Computed values

At the PW91 level, rutile TiO2 in P42/mnm shows a volume of 10.7 Å³ per atom. In experiments on it, the volume is 10.40 Å³/atom (diffraction).
At the PBEsol level, a neutral interstitial oxygen atom (O_i) in InGa2P3 in I-4m2 (30 atoms per supercell) shows a calculated widest gap near the Fermi level of 1.124 eV and a calculated gap between filled and empty levels of 1.124 eV.
According to WC, hafnium replacing calcium (Hf_Ca) in CaPd2Ge2 in I4/mmm (sublattice concentration 1/5) (remark: doubtful: it includes the strain energy of another functional's geometry) has a substitution energy of 1.57 eV.
At the PBE0@PBE level, a sheet of In6Te3SeS2 shows a calculated band gap of 2.72 eV.